formula & space group & functional & computed bandgap energy [eV] & measured \\
\hline
Cs2CuBr3Cl & Immm & hybrid DFT (HSE06) & 0.30 & - \\
LaPtIn2 & Cmcm & DFT (r2SCAN) & 0.00 & - \\
SrMoO4 (strontium molybdate(VI)) & P21/c & hybrid DFT (HSE06) & 5.75 & - \\
ordered GeTe0.8Se0.2 & C2/m & GW (G0W0@HSE06) & 0.37 & - \\
Mg4FeO5 & P-1 & hybrid DFT (HSE06) & 3.43 & - \\
Rb3BaZn2F9 & P-3m1 & hybrid DFT (HSE06) & 6.68 & - \\
inverse perovskite Sr3SbN & - & hybrid DFT (HSE06) & 0.95 & optical gap = 1.15 eV (at an unstated temperature, by diffuse reflectance, on a powder) \\
BaB2S4 & R-3 & r²SCAN+rVV10 & 3.17 & - \\
RbK2In3Br6 & C2/m & hybrid DFT (HSE06) & 3.36 & - \\
MgAu8In2 & Immm & hybrid DFT (HSE06) & 0.00 & - \\
ZrRh3In2 & Cmmm & DFT (r2SCAN) & 0.00 & - \\
Li4SnS4 (lithium orthothiostannate) & Pnma & hybrid DFT (HSE06) & 3.48 & band gap = 3.54 eV (orthorhombic) \\